Computed values

Formula, Space group, System, measured, Theory, Volume per atom [Å3/atom]
tetragonal Ga₂AsBi, P4̄m2, -, -, SevenNet-0 (machine-learned potential), 28.3
rhombohedral AlGa₃As₄, R3m, -, -, PET-OMAD-S (machine-learned potential), 22.8
orthorhombic NiSi, Pmmn, [100] axis strained uniaxially by -2.25%, unstrained NiSi (Pnma): volume = 12.10 Å³/atom (diffraction), DFT (LDA), 11.0
monoclinic SnTiZr₂Te₈, P2/m, [100] axis strained uniaxially by +3%, -, DFT (LDA), 29.5
trigonal SnZrTe₄, P3̄m1, -, -, DFT (LDA), 29.1
orthorhombic GaInCu₂O₄, Imm2, -, -, SevenNet-0 (machine-learned potential), 12.8
tetragonal V₄TiSi₃, I4/mcm, -, -, PET-OMAD-S (machine-learned potential), 13.0
orthorhombic Zr₂SnBaO₆, Pmm2, -, -, WC, 14.6